wurtzite SiGe in P63mc (at 2 GPa) was studied in PBE0@PBE, where its computed minimum direct band gap equals 1.738 eV. Within RPBE, MgZn4SnO6 in No. 156 (remark: doubtful: the gap is so narrow that the bands may be crossed or inverted) is found to have a computed minimum direct band gap of 0.559 eV. Within GGA-PBEsol, elpasolite Cs2NaBiF6 in No. 225 is found to have a computed minimum direct band gap of 5.115 eV. KAlSiO4 in P31c (-3% biaxial strain in the (0001) plane) was studied in AM05, where its computed minimum direct band gap equals 4.859 eV. InGa2AlP4 in No. 6 (biaxial ε∥ = +0.5%, (010) plane) was studied in GW (G0W0 from PBE), where its computed minimum direct band gap equals 1.779 eV. SnCSiO6 in No. 3 was studied in HSE06@PBE, where its computed minimum direct band gap equals 4.768 eV. Within r²SCAN0, K2CdZnSb2 in No. 187 is found to have a computed minimum direct band gap of 1.629 eV. rock-salt lead telluride was studied in HSE06, where its computed minimum direct band gap equals 1.075 eV. In experiments on PbTe (Fm-3m), the smallest direct gap is 0.32 eV (rocksalt, 300 K, direct). GaAlSb2 in Cm was studied in HSE06@PBE, where its computed minimum direct band gap equals 0.928 eV. Within GW (G0W0 from PBEsol), BaSnO3 (barium stannate) in No. 221 (constrained to the SrSnO3 lattice) is found to have a computed minimum direct band gap of 3.403 eV. When unstrained BaSnO3 (cubic perovskite, Pm-3m) is measured, the smallest direct gap is 3.5 eV (approximate). Li2TiMoO6 in R3 (+3% biaxial strain in the (11-20) plane) was studied in GGA-PBE, where its computed minimum direct band gap equals 2.786 eV. Within HSE06@PBE, InAl7N8 in Cm (+1.6% uniaxial strain along [100]) is found to have a computed minimum direct band gap of 3.775 eV. 8H-SiC in P63mc (-0.8% uniaxial strain along [1-100]) was studied in GFN1-xTB (tight binding), where its computed minimum direct band gap equals 2.849 eV. When unstrained SiC (cubic, F-43m) is measured, the smallest direct gap is 6.0 eV (300 K). Within HSE06, Cs2Sn2Cl3Br3 in No. 25 (biaxial ε∥ = -1.2%, (001) plane) is found to have a computed minimum direct band gap of 1.243 eV. Measurements on unstrained CsSnCl1.5Br1.5 (alloy, Pm-3m) find a band gap of 2.26 eV (diffuse reflectance). W3MoS2Se6 in No. 6 was studied in GW (G0W0 from PBE), where its computed minimum direct band gap equals 1.512 eV. Within HSE06@PBE, Cd2SSe in No. 8 (strained +3% in shear between [100] and [010]) is found to have a computed minimum direct band gap of 1.563 eV. cotunnite (lead chloride) (biaxial ε∥ = +0.75%, (010) plane) was studied in r²SCAN, where its computed minimum direct band gap equals 4.436 eV. In the lab, unstrained PbCl2 (orthorhombic, Pnma) shows a band gap of 4.88 eV (298 K). hexagonal boron nitride (initially P63/mmc) was studied in HSE06@PBE, where its computed minimum direct band gap equals 4.841 eV. As measured, BN (hexagonal (h-BN), P63/mmc) has a smallest direct gap of 6.4 eV (film, 300 K, photocurrent spectroscopy). Within HSE06@PBE, In2B2AlP5 in No. 8 (remark: doubtful: the step to a band edge, which was taken from another method's bands, may not hold here) is found to have a computed minimum direct band gap of 0.990 eV. Cd4Se3Te in P3m1 (+3% uniaxial strain along [0001], other dimensions held) was studied in HSE06, where its computed minimum direct band gap equals 0.810 eV. Within r²SCAN, Pb2SnSeTe2 in No. 44 is found to have a computed minimum direct band gap of 0.442 eV. InI (indium(I) iodide) in No. 63 (under uniaxial strain of +1.6% in the [010] direction, other dimensions fixed) was studied in rev-vdW-DF2, where its computed minimum direct band gap equals 1.383 eV. monoclinic strontium zinc tungstate (biaxial ε∥ = -1%, (001) plane) was studied in LDA, where its computed minimum direct band gap equals 2.987 eV. Within HSE06, Al2NP in No. 160 (under uniaxial strain of +0.5% in the [1-100] direction) is found to have a computed minimum direct band gap of 0.286 eV. Ca2ZrGeO6 in No. 38 was studied in PBE0@PBE, where its computed minimum direct band gap equals 5.743 eV. wurtzite gallium nitride was studied in GW (G0W0 from PBE), where its computed minimum direct band gap equals 3.111 eV. When it is measured, the band gap is 3.39 eV (300 K). AgBiO2 in No. 99 (pressurized to 4.5 GPa) was studied in HSE06, where its computed minimum direct band gap equals 1.444 eV. MgGeZnO3 in No. 156 (constrained to the MgCdZnO3 lattice) was studied in PBE0, where its computed minimum direct band gap equals 2.716 eV. Within PBE0, SnGeO4 in I41md (+3% biaxial strain in the (001) plane) is found to have a computed minimum direct band gap of 3.403 eV. GeSiO4 in No. 20 (strained +3.6% in shear between [010] and [100]) was studied in GGA-PBE, where its computed minimum direct band gap equals 4.066 eV. Cd2TeSe in No. 8 (under uniaxial strain of +1.5% in the [010] direction) was studied in vdW-DF-cx, where its computed minimum direct band gap equals 0.568 eV. Within HSE06@PBE, Hf3SiO8 in No. 71 (biaxial ε∥ = -1.5%, (100) plane) is found to have a computed minimum direct band gap of 4.636 eV.